Calculated properties

Within M11-L, B4P2AsSb (space group Amm2) (at p = 5 GPa) is found to have a calculated electronic band gap of 0.82 eV. Within r²SCAN, ordered In0.25Ga0.75P0.25Sb0.75 (space group P3m1) is found to have a volume per atom of 28.2 A^3/atom. YSeF (space group Pnma) was studied in optB86b-vdW, where its calculated electronic band gap equals 2.42 eV. Zn6TiO8 (space group Fm-3m) (-0.75% axial strain in the [111] direction) was studied in PBEsol, where its minimum optical phonon frequency ω_min at the Γ point (imaginary modes negative) equals 59.83 cm^-1, its average high-frequency dielectric constant equals 5.340, its direction-averaged n(0) equals 2.311 and its extraordinary minus ordinary refractive index equals -0.008. Within r²SCAN, ordered In0.6Al0.4P0.8Sb0.2 (space group R3m) (remark: without LO-TO splitting) is found to have a highest-frequency Γ mode without LO–TO splitting of 436 cm^-1. Within HSE06, ordered Cd0.25Zn0.75S (space group P-4m2) is found to have a calculated electronic band gap of 2.90 eV. Experiment gives Cd0.25Zn0.75S (alloy, P63mc) a band gap of 3.2 eV (film, optical absorption). Within MACE-MPA-0 (machine-learned potential), ZrNb2Al2 (space group P4/mbm) is found to have a minimum optical phonon frequency ω_min at the Γ point (imaginary modes negative) of 79.47 cm^-1. Na2LiRhH6 (space group P-3m1) was studied in LDA, where its volume per atom equals 10.8 A^3/atom.